At the DFT-PBE level, PtPdSi (100) (space group No. 119) (4.0 Å thick film) shows a specific surface energy of 1.35 J/m². According to r2SCAN+D3(BJ), a 2D sheet of Mg3Br4Cl2 has a VBM depth below vacuum of 7.93 eV. According to revPBE, a sheet of W2Mo2SeS3Te4 (remark: doubtful) has an EA of 4.47 eV. At the DFT-PBE level, orthorhombic PtSi (010) (9.0 Å thick film) shows a DOS near EF (about ±0.2 eV) of 0.362 states/eV per atom. According to optB88-vdW, a neutral Se-on-Mo antisite in TaMoS2Se2 (space group P3m1) (24-atom cell) has a DOS near EF (about ±0.4 eV) of 0.503 states/eV per atom. At the DFT-PBE level, AlMo (100) (space group No. 65) (9.9 Å thick film) shows an avg. NN distance rNN of 2.655 Å, a slab thickness between the outermost nuclei of 8.443 Å and a minimum distance between any two atoms of 2.613 Å. According to optB88-vdW, Hf2SSe3 (space group No. 12) (remark: doubtful: it includes the strain energy of another functional's geometry) has a ΔEf of -1.55 eV per atom. At the GLLB-SC level, α-GeSe shows a calculated E_gap of 1.21 eV. As measured, it has a band gap of 1.1 eV (orthorhombic, indirect). According to DFT (r2SCAN), a thin film exposing the (100) face of Al2Cu (≈13 Å thick, Cu → Ir substitution at the outermost Cu sites) has a DOS near EF (about ±0.2 eV) of 0.358 states/eV per atom. At the DFT-PBEsol level, cobalt at the copper position (Co(Cu)) (site 1 of 3) in AgCu5Sn2 (space group No. 38) (1 out of 20) shows a substitutional energy of 0.37 eV. According to DFT-PBE, chlorine at the selenium position (Cl(Se)) in a sheet of TaSe2 (12.5% Cl doping) (remark: doubtful) has an electron work function of 5.24 eV. At the DFT (r2SCAN) level, BaPS3 (space group No. 14) shows a calculated widest band gap in the vicinity of the Fermi level of 3.603 eV and a calculated highest occupied to lowest unoccupied eigenvalue gap of 3.603 eV. When it is measured, the band gap is 4.3 eV (powder, 295 K, UV-vis diffuse reflectance). According to PBE+D3(BJ), a neutral vacancy on the phosphorus sublattice (V(P)) in InAlPSb (space group No. 25) (32-atom supercell, referenced to the pure elements) (remark: doubtful: it includes the strain energy of another functional's geometry) has a ΔEf of 2.43 eV. According to r2SCAN+rVV10, HfNi3 (0001) (space group No. 166) (12.7 Å thick film) has a DOS near EF (about ±0.2 eV) of 0.415 states/eV per atom. According to DFT-PBEsol, ZrCuSiAs (100) (space group No. 129) (7.3 Å thick film) has an electron work function of 4.60 eV. According to DFT-PBEsol, AlSb (space group No. 216) has a calculated widest band gap in the vicinity of the Fermi level of 1.136 eV and a calculated highest occupied to lowest unoccupied eigenvalue gap of 1.136 eV. Measurements on it find a band gap of 1.65 eV (300 K). At the hybrid DFT (HSE06) level, CdHgSe2 (11-20) (space group No. 156) (8.8 Å thick film) shows a VBM depth below vacuum of 6.22 eV. At the DFT (r2SCAN) level, the (11-20) surface of L11 NiCu (space group R-3m) (7.4 Å film) shows a net magnetic moment μ of 0.24 Bohr magnetons per atom. According to DFT-PBE, Sc2GaN3 (10-10) (space group No. 164) (5.4 Å thick film) (remark: doubtful: it includes the strain energy of another functional's geometry) has a specific surface energy of 2.22 J/m². At the MACE-MPA-0 (machine-learned potential) level, a 2D sheet of Ca2CuO2Br2 (space group No. 139) (layer count 1) (remark: doubtful: it includes the strain energy of another functional's geometry) shows a ΔEf of -2.05 eV per atom. According to DFT (r2SCAN), In3PAsSb (100) (space group No. 44) (8.7 Å thick film) has a VBM depth below vacuum of 4.90 eV. According to DFT-PBEsol, Zn5SSe4 (space group No. 119) (remark: without LO-TO splitting) has a top zone-centre optical mode of 300 cm⁻¹. At the DFT-PBE level, CaF2-type NiSi2 (111) (6.3 Å thick film) shows an electron work function of 4.55 eV. Experiment gives NiSi2 (Fm-3m) a work function of 5.03 eV. According to PET-MAD-S 1.6 (machine-learned potential), Ga4Sc3AlP8 (space group Fmm2) has a ΔEf of -0.74 eV per atom. According to DFT-PBE, the (110) surface of Co2PtPd (space group Pmmm) (8.7 Å film) has an avg. NN distance rNN of 2.540 Å, a slab thickness between the outermost nuclei of 6.658 Å and a minimum distance between any two atoms of 2.459 Å. According to DFT-PBE, GdPt3 (111) (space group No. 221) (9.4 Å thick film) has a DOS near EF (about ±0.2 eV) of 0.909 states/eV per atom, a spin polarization near the Fermi level of -0.59 % and a largest on-site spin moment of 6.948 Bohr magnetons. According to PET-OMAD-S (machine-learned potential), Pd6SiGe2 (space group P-6) has a shear sound speed (polycrystalline) of 2.092 km/s and an elastic-constant Debye temperature TD of 288.3 K. According to DFT-PBEsol, Li2TiO3 (space group No. 71) has a mean atomic volume of 8.5 Å³/atom. When Li2TiO3 (C2/c) is measured, the volume is 8.86 Å³/atom (diffraction). According to DFT-PBEsol, a neutral vacancy on the chromium sublattice (V(Cr)) in alpha-Cr2O3 (simulation box of 40 atoms) has a net spin magnetization integrated over the cell of 0.001 Bohr magnetons and a largest on-site spin moment of 2.589 Bohr magnetons. According to DFT (r2SCAN), Ni (space group Fm-3m) has a DOS near EF (about ±0.4 eV) of 1.160 states/eV per atom, a spin polarization near the Fermi level of -74.50 % and a largest on-site spin moment of 0.756 Bohr magnetons. When it is measured, the ordered moment is 0.62 μB (for Ni, neutron scattering). According to DFT (LDA), δ′-Ti2N (space group I41/amd) has a DOS near EF (about ±0.2 eV) of 0.412 states/eV per atom. At the DFT-PBEsol level, zirconium at the bismuth position (Zr(Bi)) in K2BiNbO6 (space group No. 225) (1 out of 4) (remark: doubtful) shows a net spin magnetization integrated over the cell of 0.311 Bohr magnetons and a largest on-site spin moment of 0.015 Bohr magnetons.